DFT results

r²SCAN predicts that Pd₄Cu₃Ga₂ intermetallic (#164) has a formation energy from the elements of -0.41 eV/atom.
HSE06 predicts that potassium zinc titanium oxide (K₂ZnTiO₄) (#29) has a formation energy from the elements of -2.26 eV/atom.
r²SCAN gives a (112̄2) slab of cerium rhodium boride (CeRh₃B₂) (#191) a γ_surf of 1.87 J m⁻².
r2SCAN+rVV10 predicts that La6Cu6O17 (C2/m) has a net spin moment of 0.00 μB/atom.
r2SCAN+U predicts that perovskite sodium uranate(V) has a volume of 14.1 A^3/atom. Experiment gives it a volume of 14.14 Å³/atom (diffraction).
r2SCAN+rVV10 gives Na₂UTe₂O₁₀ (#12) a modulus of rigidity (G) of 39 GPa and a Young's modulus of elasticity of 96 GPa.
r²SCAN gives BiMnO(AsO₄) (#2) a largest local moment of 4.16 Bohr magnetons, a saturation magnetization of 0.00 T and an energy by which FM order is favored over the best competing order of -8 meV per magnetic atom.
r²SCAN predicts that a (210) slab of Hf₆Rh₇Ga₁₆ intermetallic (#225) has a γ_surf of 1.64 J m⁻².
r2SCAN+rVV10 predicts that a (110) slab of copper cadmium gallium telluride (CuCd₂GaTe₄) (#121) has an electron affinity at the semilocal level of 4.13 eV and an ionisation energy I at the semilocal level of 5.08 eV.
r²SCAN predicts that a (010) slab of platinum germanide (PtGe₄) (#68) has an E_vac − EF of 4.73 eV.
r2SCAN+rVV10 predicts that WB₂₆N₂₇ (#8) has a modulus of rigidity (G) of 92 GPa and a Young's modulus of elasticity of 226 GPa.
HSE06 gives V6O13 (C2) a calculated direct band gap of 2.11 eV, a density ρ of 3.92 g/cm3 and a formation energy with respect to competing phases of 16 meV per atom. Experimentally, V6O13 (C2/m) has a density of 3.91 g/cm³.
r2SCAN+U gives majindeite (Mg₂Mo₃O₈) a relative volume change on filling with lithium of 11.2 %, a V_avg for Li intercalation of 2.50 V, an energy of the Li-filled structure relative to competing phases of 35 meV per atom, a lithium uptake in atoms per formula unit of 1 and an average binding energy of interstitial Li of 2.50 eV.
r²SCAN gives a (110)-oriented Cu₃TaSe₂S₂ surface (#35) an electron affinity at the semilocal level of 2.77 eV and an ionisation energy I at the semilocal level of 4.68 eV.
r²SCAN gives cobalt titanium selenide (CoTi₂Se₄) (#12) a largest local moment of 1.84 Bohr magnetons, a saturation magnetization of 0.00 T, a Fermi-level spin polarization magnitude of 0.00 % and an energy by which FM order is favored over the best competing order of -8 meV per magnetic atom.
HSE06 predicts that CsAuTe (Pmma) has a calculated bandgap of 1.80 eV.